Simulation summary

Q: What does PBEsol give for the (100) facet of beta-gallium sesquioxide (d_slab = 6.0 Å)?
A: The electron affinity χ is 4.9 eV.
When the (100) surface of Ga2O3 (C2/m) is measured, the electron affinity is 4 eV (single crystal, (100) face, photoemission spectroscopy).

Q: What does WC give for orthorhombic Hf2ZrAl (Pmm2)?
A: The N(E) within ~0.4 eV of E_F is 0.920 states/eV per atom.